We ran PBE on HfTi₂Ni₃Sn₃ in Imm2 (uniaxial strain ε = +1.6% along [001]) and found that its volume is 18 Å³/atom. Experiment gives YRh (Pm-3m) a volume of 19.77 Å³/atom (diffraction). When B2 YRh in Pm-3m is calculated with PBEsol, the volume is 19 Å³/atom. We ran MACE-MPA-0 (machine-learned potential) on BaSrHfNbO₆ in P4₂/mmc and found that its volume is 14 Å³/atom. When inverse spinel copper cobaltite in Imma is calculated with PBE+U, the volume is 10 Å³/atom. We ran PET-MAD-S 1.6 (machine-learned potential) on YMg₃Si₂ in P6/mmm (at p = 0.5 GPa) and found that its volume is 21 Å³/atom. When Lu₂CoAl₈ in P4/mmm is calculated with PET-OMat-S (machine-learned potential), the volume is 17 Å³/atom. We ran PBE on MgY₄ScOs₂ in R-3m (at p = 1.5 GPa) and found that its volume is 22 Å³/atom. We ran PET-OMat-S (machine-learned potential) on ZnRhP₂ in R3m and found that its volume is 19 Å³/atom. We ran PET-OMAD-S (machine-learned potential) on SnHfSiO₆ in P2 (uniaxial strain ε = +1.5% along [010]) and found that its volume is 20 Å³/atom. We ran MACE-MPA-0 (machine-learned potential) on CoNi₄Si₁₀ in C2/m (-1% biaxial strain parallel to (001)) and found that its volume is 13 Å³/atom. We ran r²SCAN on AgCu2Al in R3m (at 6 GPa) and found that its volume is 13 Å³/atom. We ran PBEsol on Co₁₁Pd₃ in P3m1 (+1.2% biaxial strain parallel to (0001)) and found that its volume is 12 Å³/atom.